First-principles data

Compound  Symmetry  Case  Functional  Remark  Result  experiment
Ge1 O8 Si1 Sn2  Cmm2  (001) in-plane biaxial strain of +1%  AM05  -  calculated band gap 0.8 eV  -
Nb1 O4 V1  I-4m2  magnetic moments reversed on every other (110) plane  DFT-PBEsol  -  density 4.901 g/cm³; mean distance to the nearest neighbour 1.971 Å  -
wurtzite indium monophosphide  -  -  r2SCAN+D4  -  calculated smallest direct gap 1.157 eV  InP (P63mc): band gap 1.42 eV (nanostructure, 300 K, photoluminescence)
Ge2 O6 Ti1  C222  -  SCAN  -  calculated band gap 4.5 eV  -
Au1 Ni1 Pd1 Sn1  P3m1  -  DFT-PBEsol  -  density of states within about 0.2 eV of the Fermi level 0.491 states/eV per atom  -
Ga4 Mn1  Im-3m  (001) in-plane biaxial strain of -1.2%  DFT (r2SCAN)  -  volume 17 Å³/atom  -
In2 Zn3  R-3m  -  PET-OMat-S (machine-learned potential)  -  elastic constant C44 12.42 GPa; Poisson's ratio (Hill average) 0.356; longitudinal speed of sound in a polycrystal 2.970 km/s; transverse speed of sound in a polycrystal 1.405 km/s; elastic Debye temperature 169.4 K  -
Bi2 Fe1 O6 Sc1  R3  -  PBE+U  doubtful  electron effective mass 4.38 m_e  -
CrB (chromium monoboride)  Cmcm  -  DFT (LDA)  -  lowest optical phonon at the zone centre (negative if imaginary) 289.4 cm⁻¹  -
Mo4 N5 Y1  P4/mmm  -  DFT-PBEsol  -  calculated band gap 0.0 eV  -
Si4 Ta2 Ti1 Zr1  Pmm2  under uniaxial strain of -1.5% in the [010] direction  DFT-PBE  -  volume 16 Å³/atom  -
C1 O2 Ti2  I-4m2  (110) in-plane biaxial strain of -1.2%  PBE+D3(BJ)  -  energy relative to the unstrained cell 1.278 meV/atom; mean in-plane stress, positive in tension -1.198 GPa  -
HfWO5  Pm  +4.5% biaxial strain in the (100) plane  DFT-PBE  doubtful  density of states within about 0.2 eV of the Fermi level 0.120 states/eV per atom  -
Au3Bi3In2Sn  P3m1  -  DFT-PBE  -  formation energy -0.1 eV/atom  -
antiperovskite Cr3GaN  Pm-3m  -  SCAN  -  volume 11 Å³/atom  -
In3V3N8  P-6  -  PET-OMat-S (machine-learned potential)  -  volume 15 Å³/atom  -
HfTiO4  I-4m2  -  DFT-PBE  -  volume 13 Å³/atom  -
Mg6 Se5 Te1  R3  -  PET-OMAD-S (machine-learned potential)  -  lowest optical phonon at the zone centre (negative if imaginary) 44.84 cm⁻¹  -
ZnTe (zinc telluride)  P6$_3$mc  (0001) in-plane biaxial strain of +2%  DFT (LDA)  -  calculated smallest direct gap 0.896 eV  unstrained ZnTe (F-43m): band gap 2.3 eV (bulk)
CaF2  Fm-3m  -  DFT (r2SCAN)  -  calculated band gap 8.0 eV  optical gap 11.11 eV (single crystal, synchrotron normal-incidence reflectance)
gamma-InSe  R3m  -  PET-OMat-S+D3(BJ) (machine-learned potential)  -  volume 29 Å³/atom  -
MnP-type NiSi  Pnma  -  DFT-PBEsol  -  lattice constant a 5.133 Å; lattice constant b 3.326 Å; lattice constant c 5.537 Å; density 6.098 g/cm³; mean distance to the nearest neighbour 2.265 Å; shortest distance from Ni to its first shell of neighbours 2.265 Å  a = 5.175, b = 3.332, c = 5.609 Å (diffraction, on the paper's own axes), density 5.86 g/cm³ (B31 (MnP type))
C14 NbFe$_2$  -  +2% biaxial (0001) strain at constant perpendicular cell length  DFT-PBE  -  calculated band gap 0.0 eV  -
Al1 Ir1  P3m1  (0001) in-plane biaxial strain of -1%  MACE-MPA-0 (machine-learned potential)  -  volume 14 Å³/atom  -